BEEF-vdW run on Sr-åkermanite (Sr2MgSi2O7) finished: computed band gap Eg = 4.7 eV; vs experimental value: optical gap = 7.29 eV (powder, 10 K, host exciton peak in synchrotron VUV excitation spectrum)
SCAN run on TiRh3 (Pm-3m) finished: V/N = 14 A^3/atom; vs experimental value: volume = 13.96 Å³/atom (diffraction)
B3LYP run on Cs2CO3 (P21/c, #14) (remark: it relaxed far from the starting structure) finished: formation energy = -1.8 eV per atom; vs experimental value: formation enthalpy = -1139.7 kJ/mol (298 K)
BEEF-vdW run on HfRh intermetallic (Pm-3m, #221) finished: magnetization M = 0.0 μB per atom
rev-vdW-DF2 run on defect stannite HgIn2Te4 finished: formation energy = -0.2 eV per atom
r²SCAN run on CaMgSi (Pnma) finished: crystal cohesive energy = 3.33 eV per atom
r2SCAN+D4 run on GdAg2 intermetallic (I4/mmm, #139) finished: V/N = 21 A^3/atom; vs experimental value: volume = 21.84 Å³/atom (diffraction)
r2SCAN+D3 run on gallium arsenide (GaAs) finished: highest Γ-point phonon frequency including LO-TO splitting = 291 cm⁻¹, ωLO(q → 0) = 291 cm⁻¹; vs experimental value: zone-centre LO phonon = 293 cm⁻¹ (298 K, approximate, laser-mixed contact sample, Raman)
r2SCAN+rVV10 run on scheelite SrWO4 (I41/a) finished: lattice parameter a = 5.404 Å, c lattice constant = 11.838 Å; vs experimental value: a = 5.4 Å (tetragonal)
B3LYP run on cubic perovskite CsCaCl3 finished: V/N = 33 A^3/atom
RPBE run on HoB2 (P6/mmm) finished: V/N = 12 A^3/atom; vs experimental value: volume = 11.85 Å³/atom (diffraction)
revTPSS run on Ca5(PO4)3F (P63/m) finished: lattice parameter a = 9.390 Å, c lattice constant = 6.896 Å; vs experimental value: a = 9.367, c = 6.884 Å (fluorapatite, synthetic)
optB86b-vdW run on Ag2In2GeSe6 (Cc) finished: V/N = 26 A^3/atom; vs experimental value: volume = 25.76 Å³/atom (diffraction)
SCAN run on praseodymium ruthenium phosphide (PrRu4P12) (Im-3, #204) finished: lattice parameter a = 8.047 Å; vs experimental value: a = 8.042 Å (filled skutterudite)
HSE06+D3 run on corundum-type Co4Nb2O9 (remark: D3 may have made this false) finished: computed band gap Eg = 3.4 eV
B3LYP run on Ba6SbB3S12 (P21/c, #14) (remark: it relaxed far from the starting structure) finished: computed smallest direct band-gap energy Eg,dir = 3.97 eV
rVV10 run on LaPt intermetallic (Cmcm, #63) finished: lattice parameter a = 4.024 Å, lattice parameter b = 11.309 Å, c lattice constant = 4.631 Å; vs experimental value: a = 3.974, b = 11.037, c = 4.558 Å (on the paper's own axes)
r²SCAN run on barium yttrium zinc oxide (BaY2ZnO5) (Pnma, #62), on the r2SCAN+D4 structure (remark: of the electrons alone, at long wavelengths) finished: index of refraction (n) = 2.05, birefringence = 0.0210
r²SCAN run on Nd4InSbS9 (P43212) finished: V/N = 24 A^3/atom; vs experimental value: volume = 23.53 Å³/atom (293 K, diffraction)
PBEsol run on Heusler Co2FeGe (Fm-3m, #225) finished: spin magnetic moment μS on the cobalt atom = 1.34 Bohr magnetons, spin magnetic moment μS on the iron atom = 2.76 Bohr magnetons; vs experimental value: ordered moment = 2.56 μB (for Fe, 5 K, powder neutron diffraction)
r2SCANh run on Bi2ZnB2O7 (Pba2, #32) finished: lattice parameter a = 10.810 Å, lattice parameter b = 10.998 Å, c lattice constant = 4.888 Å; vs experimental value: a = 10.823, b = 11.016, c = 4.884 Å (293 K, diffraction, on the paper's own axes)
an optimally tuned hybrid with spin-orbit coupling run on Bi2O2Se (I4/mmm), on the r2SCAN structure finished: computed smallest direct band-gap energy Eg,dir = 1.66 eV
revPBE+D3 run on Sr(NO3)2 (Pa-3, #205) finished: lattice parameter a = 7.902 Å; vs experimental value: a = 7.826 Å (cubic)
vdW-DF3-opt2 run on Tl2Hg3Te4 (C2/c) finished: formation energy = -0.2 eV per atom